Simulation summary

RuMnO4 in Pmmm (-1% biaxial strain in the (001) plane) was studied in DFT (PBEsol), where its calculated band gap equals 0.00 eV.
Ba2InSbSe5 in Cmc2_1, #36 (+2.25% uniaxial strain along [001]) was studied in DFT (PBEsol), where its calculated band gap equals 0.79 eV. In experiments on unstrained Ba2InSbSe5 (Cmc21), the band gap is 1.92 eV (powder).
Within DFT (PBEsol), a freestanding sheet of MoSSe is found to have a calculated band gap of 1.61 eV.
Within mBJ, Sr3HfSn2O9 in P4/mmm (on the lattice of Sr3HfTi2O9) is found to have a calculated band gap of 4.66 eV.
the yttrium molybdenum oxide Y6MoO12 in R-3, #148 was studied in HSE06@PBE, where its calculated band gap equals 4.16 eV.
Within HSE06 hybrid DFT, the indium scandium aluminum arsenide InScAlAs3 in Imm2, #44 is found to have a calculated band gap of 1.73 eV.
the scandium aluminum nitride ScAl3N4 in P-43m, #215 (on the lattice of GaAl3N4) was studied in HSE06 hybrid DFT, where its calculated band gap equals 4.48 eV.
Within r2SCAN meta-GGA, SnGe in P3m1 (+2.4% biaxial strain in the (0001) plane) is found to have a calculated band gap of 0.00 eV.
A freestanding sheet of niobium sulfide NbS2 (+1.5% biaxial strain in its plane) was studied in r2SCAN meta-GGA, where its calculated band gap equals 0.00 eV.
the manganese nickel tin germanide Mn5NiSnGe in Amm2, #38 (-1.5% uniaxial strain along [001]) was studied in DFT-LDA, where its calculated band gap equals 0.00 eV.
Al2SeTe in P-6m2, #187 was studied in HSE06 hybrid DFT, where its calculated band gap equals 1.44 eV.
GeSi5N8 in Pm (+1% biaxial strain in the (001) plane) was studied in HSE06@PBE, where its calculated band gap equals 5.44 eV.